| compound | space group | case | measured | theory | remark | computed band gap [eV] |
|---|---|---|---|---|---|---|
| Ca3RhCu | Pmmn | (001) facet, 19.4 Å thick film | - | rVV10 | - | 0.00 |
| Mg5Bi | P-62m | (10-10) facet, 14.4 Å thick film | - | rMS-RPBEl | - | 0.00 |
| ZrSn2S4Se2 | C2/m | - | - | LDA | - | 0.40 |
| KBiS2 | P-3m1 | (10-10) surface, 10.5 Å film | KBiS2 (R-3m): optical gap = 1.55 eV (at room temperature, by diffuse reflectance, on a powder) | TPSS | - | 1.67 |
| NaCuZrTe3 | Pnma | (001) facet, 16.3 Å thick film | - | HSE06 | - | 0.82 |
| InSnBi | F-43m | (110) facet, 12.9 Å thick film | - | LDA | - | 0.00 |
| Zr3SnO8 | P-43m | - | - | HSE06 | - | 5.83 |
| ScGeO | P4/nmm | (100) facet, 7.4 Å thick film | - | WC | - | 0.00 |
| VCoGe | Pnma | (010) facet, 5.5 Å thick film | - | r²SCAN+rVV10 | doubtful | 0.00 |
| Rb4OBr2 | I4/mmm | - | - | PBEsol+D3 | - | 0.57 |
| Ti3FeIr2 | P4/mmm | - | - | vdW-DF | - | 0.00 |
| Ni5AgAu2In16 | I222 | - | - | HSE06 | - | 0.00 |
| chalcopyrite BeGeAs2 | - | - | - | mBJ | - | 1.25 |
| Pb4SSe2Te | P4/mmm | - | - | r²SCAN | - | 0.39 |
| CoNi2Sn4 | C2/m | (001) facet, 5.0 Å thick film | - | HSE06 | - | 0.00 |
| La3IrAu | Cmcm | - | - | PBEsol | - | 0.00 |
| Cd4ZnSeTe4 | R3m | (11-20) facet, 6.7 Å thick film | - | r²SCAN | - | 1.88 |
| AuAg2SiSe4 | I-42m | (100) facet, 8.7 Å thick film | - | BEEF-vdW | - | 0.00 |
| MgCd2S2Se | Imm2 | - | - | HISS | - | 2.82 |
| RhAu3Cu4 | C2/m | (100) surface, 6.0 Å film | - | HSE06 | - | 0.00 |
| GdPdSb | P63mc | (10-10) facet, 3.9 Å thick film | - | HSE06 | - | 0.00 |
| AlB3N4 | R3m | (11-20) facet, 6.7 Å thick film | - | HSE06 | - | 3.28 |
| TiSnSb | Fddd | - | - | HSE12 | - | 0.00 |
| Na2CN2 | C2/m | (100) surface, 9.5 Å film | - | HSE06 | - | 3.38 |
| Hf2SnS6 | P-31m | 2D slab, 3-layer stack | - | optB88-vdW | - | 0.81 |
| Ru3Ir2Ni | P3m1 | (11-20) surface, 4.0 Å film | - | r²SCAN | - | 0.00 |
| MoSTe | Pmmn | 2D slab, 1-layer | - | sX-LDA | - | 1.44 |
| HgTl2SnI4 | C2/m | (010) facet, 9.3 Å thick film | - | HSE12s | - | 2.76 |
| Mg2HfZn3 | - | (101) slab, slab thickness ca. 12 Å, Miller indices {310} in the underlying cubic lattice, Li substitution at the outermost Mg positions | - | HSE12+SOC | - | 0.00 |
| BaPtGa3 | - | (100) film, about 11 Å thick | - | HSE12s | - | 0.00 |
| sigma-Ni2P2O7 | P21/c | - | - | PBEsol+DMFT | not the ground state | 6.00 |
| Cu2SiSe2S | Cmc21 | - | - | SCAN0 | - | 2.86 |